Simulation summary

Calculations on LuCoC₂ (No. 38) with r2SCAN+rVV10 yield a volume of 11.2 Å³/atom. Calculations on NbMoNiAl (F-43m) with PET-OMat-S (machine-learned potential) yield a volume of 15.0 Å³/atom. Calculations on NiCuTe (No. 216) ((001) biaxial strain, ε = -3%) with DFT-LDA yield a volume of 15.8 Å³/atom. With rVV10, we obtain for HfTiNbSe₆ (No. 146) a volume of 23.6 Å³/atom. Calculations on ZrGaAl2 (I4/mmm) (at 10 GPa) with SCAN yield a volume of 16.1 Å³/atom. Calculations on Co₄NiPtGa₆ (No. 139) with SevenNet-0 (machine-learned potential) (remark: doubtful: it relaxed to a cell whose proportions differ from the given one's by over 8%) yield a volume of 12.6 Å³/atom. Calculations on TaRh₂ (No. 65) with GAM yield a volume of 15.2 Å³/atom. With DFT (PBEsol), we obtain for VPbO2 (R-3m) (-2% uniaxial strain along [11-20]) a volume of 14.2 Å³/atom. With revTPSS, we obtain for BaLaPd2P2 (P-3m1) a volume of 22.3 Å³/atom. Calculations on WTaC2 (Pmm2) with DFT-LDA yield a volume of 10.7 Å³/atom. Calculations on Sn₂GeSi₉ (No. 156) (uniaxial [0001] strain of +2.4%) with SevenNet-l3i5 (machine-learned potential) yield a volume of 23.3 Å³/atom. With PET-MAD-S 1.6 (machine-learned potential), we obtain for TaNb₃Pt (No. 65) a volume of 17.5 Å³/atom. Calculations on Ga₄B₂N₄AsP (No. 8) with SCAN+rVV10 yield a volume of 11.8 Å³/atom. Calculations on LiSr₂AgO₄ (No. 123) (uniaxial [001] strain of +3%) with r2SCAN+rVV10 yield a volume of 14.0 Å³/atom. Calculations on zincblende zinc sulfide (uniaxial [001] strain of -2%) with DFT (PBEsol) yield a volume of 19.1 Å³/atom. In the lab, unstrained ZnS (F-43m) shows a volume of 19.09 Å³/atom (diffraction). Calculations on barium zirconate (No. 140) ((001) biaxial strain, ε = +1.5%) with DFT (PBEsol) yield a volume of 14.9 Å³/atom. As measured, unstrained BaZrO3 (Pm-3m) has a volume of 14.73 Å³/atom (diffraction).